formula  symmetry  system  theory  result  observed
MgPdIn  F-43m  -  r²SCAN+rVV10  net magnetic moment 0.00 μB per atom  -
CdLu2S4 thiospinel  -  -  HSE  calculated band gap 2.15 eV  band gap 2.5 eV (powder, 300 K, optical)
GaGeO2  R-3m  -  r²SCAN  shear modulus 76 GPa; Young's modulus 196 GPa  -
ZnGeTeO6  P312  -  DD-r²SCANH with spin-orbit coupling  excess of the least direct gap over the band gap by DD-r2SCANH 0.12 eV  -
YbCsS2  P63/mmc  -  r²SCAN+rVV10  density 5.51 g/cm³; energy above competing phases -20 meV/atom; cohesive energy 4.23 eV/atom; states at Fermi level 0.42 per eV per atom  -
CoLaSi  P4/nmm  -  r²SCAN+rVV10  density 6.33 g/cm³; energy above competing phases -66 meV/atom; cohesive energy 5.32 eV/atom; states at Fermi level 0.29 per eV per atom  -
Hf4N5 (130) surface  I4/m  -  r²SCAN  work function 2.62 eV  -
GaSc3O  Pm-3m  -  r²SCAN+rVV10  formation energy -1.68 eV per atom  -
Ge5Te6  C2/m  -  r²SCAN  shear modulus 15 GPa; Young's modulus 40 GPa  -
CuAsSe  Pnma  -  r²SCAN+rVV10  bulk modulus 72 GPa  -
Ca2BiScO6  P21/c  -  r²SCAN  formation energy -2.69 eV per atom  -
InBi3O6  R-3  ISPIN = 1  r²SCANh  calculated band gap 3.41 eV  -
Zr6O (11-23) surface  P-31m  -  r²SCAN  work function 3.52 eV  -
Ir2MnTa  Fm-3m  -  r²SCAN  volume 15.3 Å³ per atom  -
Ga3CoY4  Pmm2  -  r²SCAN  bulk modulus 68 GPa  -
wurtzite-stannite SnHgAg2Se4  -  carriers: electrons  HSE  least vertical distance from the electrons' band to the next, near its edge, in HSE06, up to 5 eV 1.16 eV  -